DFT results

## Ta2Ti3N6 (space group #12)
DFT-PBEsol results
magnetic moment per atom: 0.0 μB/atom

## LiScCo2Ga2 (space group Cmc21)
DFT-PBEsol results
mass density: 6.15 g/cm3
density of states at the Fermi level: 0.91 per eV per atom

## MnLiBr3 (space group #182), element: Mn
r2SCAN+U+V (U and V by linear response) results
maximum local magnetic moment (r2SCAN+U+V): 4.63 μ_B

## WF3 (tungsten trifluoride) (space group #221), transition: Néel
r2SCAN+U fit to orders, mean field results
mean-field Néel temperature T_N from energy mapping: 429 K

## Rb2KCuSe2 (space group R3m)
DFT-PBEsol results
magnetic moment per atom: 0.0 μB/atom

## Mg8O9H2 (space group #2)
r2SCAN+rVV10 results
average volume per atom: 9 Å3/atom

## AlGaIn2N4 (space group #82)
r2SCANh results
computed Eg (direct): 2.02 eV
mass density: 6.15 g/cm3
energy relative to the most stable decomposition products: 37 meV/atom

## Nb3Ba2KO10 (space group #107)
hybrid DFT (HSE06) results
computed Eg (direct): 2.93 eV

## Fe2MnLiO4 (space group #1)
r2SCAN+U results
average volume per atom: 10 Å3/atom

## TiCu2Cs2Se4 (space group #132)
DFT-PBE results
average volume per atom: 28 Å3/atom
measured: volume = 27.08 Å³/atom (153 K, diffraction)

## AlFeLi2O4 (space group #20)
r2SCAN+U results
average volume per atom: 11 Å3/atom

## fresnoite (TiBa2Si2O8), gap: G0W0, wavelength: 589, thickness: 500
G0W0@r2SCAN results
computed Eg (G0W0, target gap for shifting the spectrum): 7.06 eV

## Th5C2As4 (space group #87)
DFT (r2SCAN) results
enthalpy of formation: -1.3 eV/atom

## La3S4 (space group I-43d)
DFT-PBE results
enthalpy of formation: -2.2 eV/atom
measured: formation enthalpy = -401 kcal/mol, or -2.48 eV/atom (298 K)

## Cs2Li3CrTe4 (space group Ibam)
DFT (r2SCAN) results
enthalpy of formation: -1.0 eV/atom

## WMoCr2Rh6 (space group Amm2)
DFT (r2SCAN) results
average volume per atom: 14 Å3/atom

## CoAg3F6 (space group #12)
r2SCAN+U results
maximum atomic magnetic moment μ_max: 3.08 μ_B
saturation magnetization: 0.00 T
magnetic energy difference ΔE = E_other − EFM (lowest-energy other order): -5.1 meV per magnetic atom

## Cs2UO2Cl4 (space group C2/m)
DFT (r2SCAN) results
mass density: 4.21 g/cm3
energy relative to the most stable decomposition products: -96 meV/atom
atomization energy per atom: 4.52 eV/atom

## Sr2V3O9H (space group #11)
a study of an altermagnet's splitting in HSE06 (with r2SCAN+U's k-mesh correction) results
remark: from a coarse k-mesh
mean AM spin splitting at the HSE06 level: 0.003 eV

## ZrCrCsF7 (space group #38)
r2SCAN+U results
maximum atomic magnetic moment μ_max: 3.21 μ_B
saturation magnetization: 0.00 T
magnetic energy difference ΔE = E_other − EFM (lowest-energy other order): -6 meV per magnetic atom

## RbK3Pt2Te4 (space group Cm)
hybrid DFT (HSE06) results
computed Eg (direct): 2.27 eV

## Zr2As (space group #194)
DFT (r2SCAN) results
magnetic moment per atom: 0.1 μB/atom

## ZnTa2O6 (zinc tantalate) (space group #162)
DFT (r2SCAN) results
enthalpy of formation: -2.7 eV/atom

## ordered W0.5Mo0.5O3 (space group #2)
r2SCAN+U results
mass density: 5.84 g/cm3
energy relative to the most stable decomposition products: 7 meV/atom

## NbPS (space group #71)
hybrid DFT (HSE06) results
magnetic moment per atom: 0.0 μB/atom

## Ga3Au7Ni2 (space group #47)
DFT (r2SCAN) results
enthalpy of formation: -0.1 eV/atom

## NbLi4Se2Cl3 (space group #194)
hybrid DFT (HSE06) results
computed Eg (direct): 1.60 eV

## ordered Sn0.5Ge0.25Si0.25 (space group #122)
DFT (r2SCAN) results
computed band gap: 0.3 eV

## Sc2AlSiB2C2 (space group P3m1)
DFT (r2SCAN) results
average volume per atom: 11 Å3/atom

## K2OsO4 (space group I4/mmm)
DFT (r2SCAN) results
remark: the magnetic order is undecided
magnetic moment per atom: 0.2 μB/atom

## HP-bismuth oxide, compare: structure
DFT-PBEsol results
V0 (PBEsol): 15.41 Å3/atom
E_form at the PBEsol level: -1.220 eV/atom
measured: Bi2O3 (P-421c): volume = 16.88 Å³/atom (diffraction); Bi2O3 (monoclinic, P21/c): formation enthalpy = -574 kJ/mol (298 K)

## BeP2O6 (space group P43212)
PBE0 results
enthalpy of formation: -2.4 eV/atom